With r2SCAN, we obtain for Ba2 Mo1 Pd1 Te4 in P-1, No. 2 a formation enthalpy of -1.1 eV per atom. With r2SCAN, we obtain for Cr2 Si2 Th1 in I4/mmm, No. 139 a V/N of 18 Å3/atom. With r2SCAN, we obtain for delafossite CuGaO2 in R-3m a B0 of 175 GPa. As measured, CuGaO2 (R-3m) has a bulk modulus of 202 GPa (delafossite, powder). Calculations on Fe3 Ga5 O12 in R3, No. 146 with r2SCAN yield a ρ of 5.99 g cm⁻³, an energy relative to the most stable decomposition products of 35 meV atom⁻¹ and a crystal binding energy relative to isolated atoms of 5.02 eV per atom. With r2SCAN, we obtain for B22 Ir2 Os3 V9 in P-6m2, No. 187 (non-spin-polarized) a calculated bandgap of 0.0 eV. Calculations on BaAs2O6 in R3 with r2SCAN yield a ρ of 5.28 g cm⁻³, an energy relative to the most stable decomposition products of 154 meV atom⁻¹ and a crystal binding energy relative to isolated atoms of 4.49 eV per atom. Calculations on SrTi2H6 in R-3m with r2SCAN yield a formation enthalpy of -0.5 eV per atom. With r2SCAN, we obtain for As2 Cs1 Sr1 Y1 in Cmc2_1, No. 36 (non-spin-polarized) a ρ of 4.50 g cm⁻³ and a crystal binding energy relative to isolated atoms of 3.63 eV per atom. With r2SCAN, we obtain for Ga1 La2 O6 Y1 in P2_1/c, No. 14 a calculated bandgap of 4.9 eV. Calculations on LaFeSnO5 in P212121 with r2SCAN+U+rVV10 yield a V/N of 13 Å3/atom. With AFQMC on cohesion (against r2SCAN+rVV10), we obtain for Ag1 Br1 in P-42_1m, No. 113 a ΔE_coh (AFQMC − DFT) of -0.11 eV per atom. Calculations on VCo4H5 in I4/m with PBEsol yield a V/N of 6 Å3/atom. Calculations on ordered Ba0.375Sr0.125Ca0.5ReO3 in P1, No. 1 with HSE06 yield a calculated bandgap of 3.4 eV. Calculations on Ca1 Ni2 in I4_1/amd, No. 141 with r2SCAN yield a highest magnetic moment on any atom of 0.43 μB, a magnetization of 0.14 T, a Fermi-level spin polarization magnitude of 53 % and a FM stabilisation energy against the most favourable competing order of 5.8 meV per magnetic atom. With r2SCAN+rVV10, we obtain for Po2 S1 Sb2 in R-3m, No. 166 a net magnetization of 0.0 μB/atom. With r2SCAN+U, we obtain for Ba1 Cr2 O5 Pb1 in P-1, No. 2 a highest magnetic moment on any atom of 2.43 μB, a magnetization of 0.00 T and a FM stabilisation energy against the most favourable competing order of -23 meV per magnetic atom.